Computed values

r²SCAN predicts that the (010) ordered Sc0.8In0.2N surface in Immm (6.8 Å film) has an E_surf of 1.3 J/m^2.

r²SCAN gives an Ag(Zr)^{×} center in ZrAg in R-3m (32-atom cell) a mean outward relaxation of the nearest neighbours around the defect of 0.003 Å and a maximum host-atom displacement Δr_max of 0.069 Å.

SCAN gives the (110) surface of ZrCoBi in F-43m (8.8 Å film) an E_vac − E_CBM of 3.9 eV.

DFT-LDA predicts that a V(Si)^{×} center in ordered Ge1.5Si1.5N4 in R3 (28-atom cell) has a total magnetic moment per cell of 4 μ_B and a maximum local spin moment of 0.679 μ_B.

GGA-PBEsol gives NbPS in C2/m a length of lattice vector a of 5.792 Å, a cell parameter along the b axis of 11.89 Å, a length of lattice vector c of 3.398 Å, a mass per unit volume of 5.465 g/cm3, a mean nearest-neighbor separation of 2.453 Å and a mean separation ⟨d⟩ between sulfur and its 4 closest neighbors of 2.572 Å. In experiments on NbPS (Immm), the density is 5.29 g/cm³ (powder).

HSE06@PBE predicts that Zn5SSe4 in Cm has a calculated largest E_g near the Fermi energy of 2.189 eV and a calculated E_gap (HOMO-LUMO) of 2.189 eV. As measured, ZnS0.2Se0.8 (P63mc) has a band gap of 2.84 eV (nanostructure, UV-vis absorption edge).

DFT-LDA gives an In(Sn) center (next to 1 Ge and 3 Si) in ordered Sn0.25Ge0.375Si0.375 in P3m1 (25% In) a calculated E_gap (HOMO-LUMO) of 0.000 eV.

GGA-PBEsol predicts that the (001) Ruddlesden-Popper Ba2RuO4 surface (13.3 Å film) has a DOS near E_F (about ±0.2 eV) of 0.581 states/eV per atom.

r2SCAN+D3(BJ) gives a sheet of Bi2S3 in R-3m (2 layers) a mean nearest-neighbor separation of 2.773 Å, a thickness d from the bottommost to the topmost atom of 15.97 Å and an avg. interlayer spacing of 9.367 Å.

GGA-PBE gives H substituting for O (site 3 of 6) in Al3GaO6 in Cm (1 in 24) (remark: doubtful: it includes the strain energy of another functional's geometry) a ΔE_sub of 6.8 eV.

DFT-LDA gives the (010) ordered PdGe0.5Si0.5 surface in Pmc2_1 (6.3 Å film) a work function φ of 4.5 eV.

DFT-LDA gives ordered Mg0.5Cd0.5SnO3 in R3 an E_f of -2.1 eV/atom.